Computed values

Task: estimate the WC result for ZnAl (space group R-3m).
Answer: electronic density of states near the Fermi level (within about 0.2 eV) 0.315 states/eV per atom and mean magnitude of the group velocity on the Fermi surface 14.41 10⁵ m/s

Task: estimate the GGA-PBEsol result for monoclinic GeSi2O6 (space group C2) ((001) plane strained biaxially by +0.8%) (remark: doubtful).
Answer: hole effective mass (harmonic mean over directions) 3.270 mₑ

Task: estimate the BLYP result for trigonal Co5Ag6Au (space group P3m1) (same cell size and shape as Co5Ag6Cu).
Answer: calculated VBM–CBM gap 0.00 eV

Q: What does MACE-MPA-0 (machine-learned potential) give for tetragonal La2RuAlO6 (space group I4/m) ((001) plane strained biaxially by +0.75%)?
A: The cell volume per atom is 12.0 Å³/atom.

Task: estimate the SevenNet-l3i5 (machine-learned potential) result for hexagonal LaNi3Pb2 (space group P6/mmm) (at 4.5 GPa).
Answer: cell volume per atom 18.8 Å³/atom

Task: estimate the GGA-PBE result for tetragonal NaLiAl2Se4 (space group P4/mmm).
Answer: formation energy -0.70 eV atom⁻¹

Task: estimate the SevenNet-0 (machine-learned potential) result for orthorhombic Pd2AuAg (space group Pmm2).
Answer: cell volume per atom 16.7 Å³/atom

Task: estimate the HSE06+D3(BJ) result for cubic Ga4PAs3 (space group P-43m) (same cell size and shape as In4PAs3).
Answer: calculated lowest direct band-gap energy E_dir 0.153 eV
Experimentally, Ga4PAs3 (alloy, F-43m) has a band gap of 1.72 eV (film, photoluminescence).

Q: What does MACE-MPA-0 (machine-learned potential) give for a two-dimensional crystal of SnGeO2 (uniaxial strain ε_xx = +2.4%, x ∥ shortest lattice vector)?
A: The strain energy per atom is 1.306 meV/atom and the uniaxial membrane stress (negative in compression) is 0.511 N/m.

Q: What does SevenNet-0 (machine-learned potential) give for orthorhombic GeSi3O8 (space group Fmm2)?
A: The formation energy is -2.51 eV atom⁻¹.

Q: What does GGA-PBE give for cubic Sr2TiMnO6 (space group Fm-3m) (remark: not the ground state)?
A: The electron effective mass m* is 0.54 mₑ.

Task: estimate the r²SCAN result for Ag2Cl3 (space group R-3c).
Answer: electronic density of states near the Fermi level (within about 0.2 eV) 1.066 states/eV per atom